Simulation summary

Cd4SSe3 (Pm) by GGA-PBE → computed smallest direct gap 0.718 eV
WMoO₆ (P4/nmm), pressurized to 2.5 GPa by GGA-PBE → computed smallest direct gap 0.196 eV
WMoSe₄, isolated sheet by HSE06@PBE → computed smallest direct gap 1.994 eV
HfSiC₂ (R3m), under biaxial strain of +1% in the (0001) plane by HSE06@PBE → computed smallest direct gap 2.173 eV
Sc₂AlN₃ (P3̄m1) by HSE03 → computed smallest direct gap 2.260 eV
Cd₂Ga₂O₅ (P3̄m1), pressurized to 2 GPa by GW (G0W0@PBE) → computed smallest direct gap 1.651 eV
MoTe₂ (molybdenum(IV) telluride), isolated sheet by GGA-PBEsol → computed smallest direct gap 1.200 eV
Ca₂TiSnO₆ (P4mm), at the lattice parameters of Pb₂TiSnO₆ by WC → computed smallest direct gap 2.421 eV
Sr₂HfSnO₆ (P4/mmm), P4mm starting geometry by HSE06@PBE → computed smallest direct gap 4.828 eV
CdMgSSe (P3m1) by HSE → computed smallest direct gap 2.172 eV
MgHg3S2Se2 (P3m1) by PBE0 → computed smallest direct gap 1.218 eV
Pb₂SSe, isolated sheet by GGA-PBEsol → computed smallest direct gap 1.243 eV
AlCl3 (C2/m), -1% uniaxial strain along [010] by DFT-LDA → computed smallest direct gap 4.980 eV
Si₃N₄ (trisilicon tetranitride) (P6₃/m), at the lattice parameters of Ge₃N₄ by r²SCAN → computed smallest direct gap 3.397 eV; vs observed: unstrained Si3N4 (cubic spinel, Fd-3m): band gap 4.8 eV (powder, soft X-ray absorption and emission spectroscopy)
GeSi₃ (R3m), under biaxial strain of -1.5% in the (0001) plane by HSE06@PBE → computed smallest direct gap 2.020 eV
Ga₃P₂Sb (Imm2) by GGA-PBEsol → computed smallest direct gap 0.355 eV; vs observed: Ga3P2Sb (alloy, F-43m): band gap 1.65 eV (film)
CHf3O8 (R3m) by GGA-PBEsol → computed smallest direct gap 3.601 eV
rock salt baria (Fm3̄m) by GW (G0W0@LDA) → computed smallest direct gap 3.441 eV; vs observed: smallest direct gap 3.98 eV (NaCl type, single crystal, 2 K, direct gap at X point)
Nb₂O₅ (diniobium pentoxide) (Cmmm), +2.4% [100] uniaxial strain by HSE06@PBE → computed smallest direct gap 3.969 eV; vs observed: unstrained Nb2O5 (orthorhombic T-phase, Pbam): band gap 3.42 eV (powder, UV-vis spectroscopy)
spinel cadmium aluminum oxide by TPSS → computed smallest direct gap 2.882 eV
LaLuO₃ (lanthanum lutetium oxide) (P3m1) by GGA-PBEsol → computed smallest direct gap 4.266 eV; vs observed: LaLuO3 (perovskite, Pnma): optical gap 5.6 eV
InGa₅As₃P₃ (P3m1) by r²SCAN → computed smallest direct gap 0.684 eV
gamma-In2Se3 (P61) by HSE06@PBE → computed smallest direct gap 1.823 eV; vs observed: band gap 1.81 eV (γ)
rock salt boron nitride by GW (G0W0@PBE) → computed smallest direct gap 6.714 eV; vs observed: BN (hexagonal (layered), P63/mmc): smallest direct gap 6.42 eV (film, 300 K, photocurrent excitation spectroscopy)
Sc2BiAlO6 (R3) by GGA-PBE → computed smallest direct gap 2.637 eV
BaSrTi₂O₆ (BST 50/50) (P4/mmm), under biaxial strain of -1.5% in the (001) plane by r²SCAN → computed smallest direct gap 2.265 eV; vs observed: BaSrTi2O6 (alloy, Pm-3m): smallest direct gap 3.96 eV (film, optical transmittance)
cubic diamond (carbon), +2% biaxial (001) strain at constant perpendicular cell length by PBE+D3(BJ) → computed smallest direct gap 5.184 eV; vs observed: unstrained C (Fd-3m): smallest direct gap 7.3 eV (ultraviolet reflectance with Kramers-Kronig analysis)
galena (lead monosulfide), -0.75% [001] uniaxial strain by GW (G0W0@PBE) → computed smallest direct gap 0.596 eV; vs observed: unstrained PbS (rocksalt, Fm-3m): smallest direct gap 0.41 eV (300 K)
Zn₆S₅Se (P3m1) by rSCAN → computed smallest direct gap 2.232 eV
GeSi₂N₄ (Pm), +1.6% [001] uniaxial strain by HSE06@PBE → computed smallest direct gap 5.269 eV
Mg₄HfTiSe₈ (P222₁) by HSE → computed smallest direct gap 1.566 eV
ceria (ceric oxide) (Fm3̄m), under biaxial strain of -1% in the (001) plane by r²SCAN → computed smallest direct gap 2.387 eV; vs observed: unstrained CeO2 (cubic fluorite, Fm-3m): smallest direct gap 3.27 eV (powder, UV-vis absorption)